Calculated properties

RPBE run on alpha-KHF2 (I4/mcm) finished: lattice constant a = 5.941 Å, lattice constant c = 7.190 Å [lab value: a = 5.681, c = 6.824 Å (tetragonal)]
BLYP run on perovskite RbMnF3 (Pm-3m) finished: calculated least direct gap = 2.89 eV
r²SCANh run on filled skutterudite EuRu4Sb12 finished: magnetic moment = 0.41 μB/atom [lab value: saturation moment per atom = 0.429 μB (filled skutterudite, single crystal, printed per Eu)]
HSEsol run on Ba4Ge3S9Cl2 (P63, #173) finished: calculated band gap = 3.79 eV [lab value: band gap = 2.91 eV (hexagonal)]
SCAN run on Ti3GeC2 (P63/mmc) (remark: without LO-TO splitting) finished: highest zone-center phonon = 681 cm-1 [lab value: highest zone-centre phonon = 664 cm⁻¹ (highest Raman-active mode, A1g, Raman spectroscopy)]
BLYP run on chalcopyrite CuInS2 (remark: without LO-TO splitting) finished: highest zone-center phonon = 279 cm-1 [lab value: highest zone-centre phonon = 328 cm⁻¹ (infrared spectroscopy)]
vdW-DF-cx run on tarapacaite (K2CrO4) finished: formation energy = -2.12 eV/atom [lab value: formation enthalpy = -2.0783 eV/atom (298 K)]
r2SCAN run on α-MgH2 finished: lattice constant a = 4.490 Å, lattice constant c = 3.000 Å [lab value: a = 4.503, c = 3.012 Å (α, rutile type)]
PBEsol run on blue gold (AuIn2) finished: volume = 23.3 Å³/atom [lab value: volume = 22.91 Å³/atom (diffraction)]
r2SCAN run on Cs2Hg6S7 (P42nm) finished: lattice constant a = 14.144 Å, lattice constant c = 4.209 Å [lab value: a = 14.063, c = 4.189 Å (tetragonal, 215 K)]
PBE0 run on Li2MoO3(TeO3) (P21/c) finished: lattice constant a = 5.368 Å, lattice constant b = 13.167 Å, lattice constant c = 8.432 Å, cell angle β = 124.58 degrees
r²SCAN0 run on spinel CdCr2S4 (Fd-3m, #227) finished: magnetic moment = 0.86 μB/atom [lab value: net moment = 0.857 μB/atom (at 2 K, by SQUID magnetometry, on a single crystal)]
B3LYP run on KTP-type RbTiO(PO4) finished: calculated band gap = 5.10 eV [lab value: optical gap = 3.35 eV (along b, polarized transmission)]
BEEF-vdW run on CeRhIn5 (P4/mmm, #123) finished: spin moment of Ce = 0.99 μB [lab value: ordered moment = 0.54 μB (for Ce, at 1.5 K, by neutron diffraction, on a single crystal)]
PBE0 run on inverse perovskite LiBaF3 finished: calculated band gap = 9.50 eV [lab value: optical gap = 10.08 eV (single crystal, VUV absorption edge)]
HSEsol run on antifluorite Na2S (Fm-3m, #225) finished: isotropic shear modulus = 19.6 GPa, isotropic Young's modulus = 48.6 GPa, isotropic Poisson's ratio = 0.239, elastic constant C11 = 58.4 GPa, elastic constant C12 = 17.4 GPa, elastic constant C13 = 17.4 GPa [lab value: C11 = 81.4 GPa (antifluorite), C12 = 33.4 GPa (antifluorite)]
G₀W₀@r²SCAN run on c-Zr3N4, on the r2SCAN structure finished: calculated band gap = 1.47 eV [lab value: band gap = 1.6 eV (cubic Th3P4 type, direct; spectroscopy combined with theory, soft X-ray spectroscopy)]
rVV10 run on Na2In2GeSe6 (Cc) finished: volume = 29.4 Å³/atom [lab value: volume = 28.33 Å³/atom (293 K, diffraction)]
PBEsol run on Ag2CrO4 (Pnma) finished: volume = 13.3 Å³/atom [lab value: volume = 13.99 Å³/atom (diffraction)]
HSEsol run on L12 UAl3 finished: formation energy = -0.40 eV/atom [lab value: formation enthalpy = -114.3 kJ/mol, or -0.2962 eV/atom]
vdW-DF2 run on CeIr2 (Fd-3m, #227) finished: formation energy = -0.88 eV/atom
r2SCAN run on cubic Laves phase ZrCo2 finished: cohesive energy = 5.26 eV per atom
rev-vdW-DF2 run on URu2Si2 (I4/mmm, #139) finished: volume = 16.3 Å³/atom [lab value: volume = 16.32 Å³/atom (diffraction)]
MS2 run on monoclinic TlGaSe2 (C2/c) finished: lattice constant a = 10.820 Å, lattice constant b = 10.809 Å, lattice constant c = 15.624 Å, cell angle β = 100.09 degrees [lab value: a = 10.772, b = 10.771, c = 15.636 Å (monoclinic layered, literature crystal structure, on the paper's own axes)]